Computed values

Calculations on Ni2MnIn in Fm-3m (-2.4% biaxial strain in the (001) plane, other dimensions held) with optB86b-vdW yield a density of states N(E) averaged over approximately E_F ± 0.2 eV of 0.672 states/eV per atom, a Fermi-surface average of v_F of 4.527 10⁵ m/s, a spin polarisation of the electronic states near the Fermi level of -33.65 % and a largest local magnetic moment (spin contribution) of 3.427 μ_B. Measurements on unstrained Ni2MnIn (Fm-3m) find an ordered moment of 3.7 μB (for Mn, 15 K, XMCD).
Calculations on Li2S in Pn-3m with PBEsol yield a mass per unit volume of 1.087 g/cc, an average nearest-neighbour interatomic distance of 2.250 Å, a lattice parameter a of 5.197 Å and an average nearest-neighbor distance at the 2-coordinate Li site of 2.250 Å. Measurements on Li2S (cubic, Fm-3m) find a density of 1.64 g/cm³ (298 K).
Calculations on orthorhombic zirconium titanium silicide Zr₃Ti₅Si₈ in Pmm2 (at 6 GPa) with LDA yield a density of states N(E) averaged over approximately E_F ± 0.4 eV of 0.578 states/eV per atom.
With RPBE, we obtain for rhombohedral Hg1 Mg1 Se1 Te1 in R3m (remark: doubtful: so small a gap may close between the k-points) a calculated bandgap energy of 0.09 eV.
With rVV10, we obtain for WMo3O12 in Pm (remark: without LO-TO splitting) an ω_max(Γ) of 1008 cm-1.
With PBE+D3(BJ), we obtain for monoclinic S1 Se1 W1 in Cm a shortest W nearest-neighbour distance of 2.404 Å and a first-shell W bond distance (max.) of 2.539 Å.
Calculations on W2NbCN2 in Pm with PBEsol yield a mean radius of the first coordination shell around the tungsten site of 2.081 Å.
Calculations on 8H-carborundum in P6₃mc with optB88-vdW yield a calculated E_g^dir of 3.010 eV. As measured, SiC (3C, F-43m) has a smallest direct gap of 6.0 eV (298 K).
Calculations on cassiterite (stannic oxide) (+1.5% uniaxial strain along [001]) with PBEsol yield an average volume per atom of 12.3 Å^3/atom. As measured, unstrained SnO2 (P42/mnm) has a volume of 11.92 Å³/atom (diffraction).
Calculations on trigonal Cd4 S3 Se1 in P3m1 (at 3 GPa) with PET-OMat-S (machine-learned potential) yield an average volume per atom of 25.7 Å^3/atom.
Calculations on tetragonal intermetallic Ti₂TaNi₂Al₁₁ in P4mm (+2% biaxial strain in the (100) plane) with EAM (force field) yield a total energy per atom referenced to zero strain of 1.900 meV per atom and a mean biaxial stress (tension positive) of 0.860 GPa.
With SevenNet-l3i5 (machine-learned potential), we obtain for Ag2Cu3Se4 in P-43m (-1.6% biaxial strain in the (001) plane) a total energy per atom referenced to zero strain of 0.746 meV per atom and a mean biaxial stress (tension positive) of -0.350 GPa.